Simulation summary

PBE0@PBE predicts that HfSn3C4 (P-43m) has a computed bandgap of 3.31 eV.
TPSS gives CuInSSe (R3m) a computed bandgap of 0.00 eV. When CuInSSe (alloy, I-42d) is measured, the band gap is 1.2 eV.
HSE predicts that ScGa2N3 (P3m1) (on the lattice of ScIn2N3) has a computed bandgap of 1.85 eV.
GGA-PBEsol gives ZrTiH2 (Pmmm, #47) (uniaxial strain ∥ [010]: +3%) a computed bandgap of 0.00 eV.
revPBE gives PdPtSn2 (Pmn21) a computed bandgap of 0.00 eV.
LDA predicts that InGaAlSb3 (P3m1) (+1% biaxial strain in the (0001) plane) has a computed bandgap of 0.00 eV.
r²SCAN gives a two-dimensional structure of Hf3Zr2S10 (uniaxially strained by +0.5% along a shortest lattice vector) a computed bandgap of 1.59 eV.
LDA predicts that CdZn6O7 (Imm2, #44) has a computed bandgap of 0.33 eV.
PBE0@PBE gives WMoO6 (Amm2) (+3% uniaxial strain along [010], other dimensions held) a computed bandgap of 3.90 eV.
WC predicts that α-Si3N4 (P31c) (+2.4% biaxial strain in the (11-20) plane) has a computed bandgap of 4.45 eV. In the lab, unstrained Si3N4 (P31c) shows an optical gap of 5.6 eV (powder, diffuse reflectance edge).
LDA gives NbAl2 (Fddd, #70) a computed bandgap of 0.00 eV.
HSE06@PBE gives Cs4CdPb3Br12 (Im-3m, #229) (biaxially strained by +1.2% in the (001) plane) a computed bandgap of 2.21 eV.
HSE gives sodium lanthanum sulfide (I41/amd, #141) (I41/amd starting geometry) a computed bandgap of 3.27 eV.
GGA-PBE predicts that a two-dimensional structure of Hf3VS8 has a computed bandgap of 0.00 eV.
HSE06@PBE predicts that InAl2As3 (C222) (+1.6% uniaxial strain along [010]) has a computed bandgap of 1.75 eV.
HSEsol predicts that zinc silicon phosphide (I-42d, #122) (at the lattice parameters of ZnGeP2) has a computed bandgap of 2.18 eV. Experimentally, unstrained ZnSiP2 (I-42d) has a band gap of 2.13 eV (77 K, pseudodirect, possibly indirect or defect-related; E perpendicular to c, absorption).
PBE0 gives Au4SSe (Amm2, #38) a computed bandgap of 1.71 eV.
GW (G₀W₀@PBE) predicts that ZrOS (F-43m) has a computed bandgap of 1.78 eV.
RPBE predicts that Pb2BiNbO6 (P4/mmm, #123) (at the lattice parameters of Ba2BiNbO6) has a computed bandgap of 0.00 eV.
AM05 gives TaNb3C4 (Pmm2, #25) a computed bandgap of 0.00 eV.
HSE gives stishovite (silica) (P42/mnm, #136) a computed bandgap of 7.30 eV. Experimentally, it has an optical gap of 8.75 eV (single crystal, 290 K, optical absorption threshold).
HSE predicts that PZO (Pm-3m, #221) (at the lattice parameters of PbTiO3) has a computed bandgap of 3.45 eV.
WC predicts that Pt3Hg (Pm-3m, #221) (biaxially strained by +1.6% in the (111) plane) has a computed bandgap of 0.00 eV.
GGA-PBE predicts that strontium aluminum niobate (P4/mmm, #123) (at the lattice parameters of Sr2ScNbO6) has a computed bandgap of 0.68 eV.